Simulation summary

## Sc2C (P-3m1), -2.25% biaxial strain in the (0001) plane
rVV10 results
volume: 17 Å³ per atom

## Ti2Fe2In (#127)
r²SCAN results
remark: doubtful
volume: 16 Å³ per atom

## Rb2CdPb (Cmcm)
PET-MAD-S 1.6 (machine-learned potential) results
volume: 44 Å³ per atom

## La3Pt2Ge2 (#71)
r²SCAN+rVV10 results
volume: 25 Å³ per atom

## Ti3Nb2V2N7 (R3m), +0.75% biaxial strain in the (0001) plane
r²SCAN results
volume: 10 Å³ per atom

## C10H12P2O4 (#2), at 2 GPa
HSE06+D3 results
volume: 9 Å³ per atom

## CoGeF4 (#15), at 3 GPa
r²SCAN+rVV10 results
volume: 12 Å³ per atom

## TaMoRu2Ni2Si6 (#8), +3% uniaxial strain along [001]
PET-OMAD-S (machine-learned potential) results
volume: 15 Å³ per atom

## Fe4C3O (#166)
r²SCAN results
volume: 8 Å³ per atom

## spinel Ni2GeO4, -1.5% uniaxial strain along [110]
r²SCAN results
volume: 10 Å³ per atom

## Au3Cu (#221), +2% biaxial strain in the (111) plane
EAM (force field) results
volume: 16 Å³ per atom
experimental value: unstrained Au3Cu (Pm-3m): volume = 17.07 Å³/atom (diffraction)

## HfZrI4Cl2 (#5)
optB88-vdW results
volume: 33 Å³ per atom

## USiS (#129), +0.8% biaxial strain in the (001) plane
TM results
volume: 18 Å³ per atom
experimental value: unstrained USiS (P4/nmm): volume = 19.59 Å³/atom (diffraction)

## GeHfO3 (#221), at 9 GPa
PET-OMAD-S (machine-learned potential) results
volume: 13 Å³ per atom

## WCrNi6 (Pmm2)
r²SCAN results
volume: 11 Å³ per atom

## Ta5RuGe2 (P-4m2)
MACE-MPA-0 (machine-learned potential) results
volume: 16 Å³ per atom

## Sr3Al2Cd4 (#12)
PET-OMat-S (machine-learned potential) results
volume: 29 Å³ per atom

## PbGe3SSe3 (#8)
PBEsol results
volume: 23 Å³ per atom

## Ni3Te4 (#166), at 15 GPa
HISS results
volume: 17 Å³ per atom

## Al3Se3S (R-3m)
SevenNet-0 (machine-learned potential) results
volume: 21 Å³ per atom

## AuP3O8 (#12)
LDA results
volume: 12 Å³ per atom

## In2Ga5P7 (#160)
GFN1-xTB (tight binding) results
volume: 23 Å³ per atom

## LaCoO3 (R-3c), -0.5% biaxial strain in the (0001) plane
PET-OMat-S (machine-learned potential) results
volume: 11 Å³ per atom
experimental value: unstrained LaCoO3 (Pm-3m): volume = 11.15 Å³/atom (diffraction)

## scheelite-type BaMoO4 (I41/a), -3% biaxial strain in the (001) plane
PBEsol results
volume: 16 Å³ per atom
experimental value: unstrained BaMoO4 (I41/a): volume = 16.67 Å³/atom (298 K, diffraction)

## Zr8Cr (#139)
HSE06 results
volume: 22 Å³ per atom

## In4BPAs4 (#44)
PBEsol results
volume: 24 Å³ per atom

## C13H10P4O5 (C2)
r²SCAN+D3(BJ) results
volume: 12 Å³ per atom

## NbWPt2Te8 (#25)
r²SCAN+rVV10 results
volume: 26 Å³ per atom

## TaNi2Mo8 (#12)
PBEsol results
volume: 15 Å³ per atom

## PtGe4 (#152)
SevenNet-0 (machine-learned potential) results
volume: 19 Å³ per atom

## Cd2Hg2ZnSe3S2 (#8), +1% biaxial strain in the (100) plane
PET-OMat-S (machine-learned potential) results
volume: 28 Å³ per atom

## KRb5Ag2Br4 (C2/m)
PBEsol results
volume: 41 Å³ per atom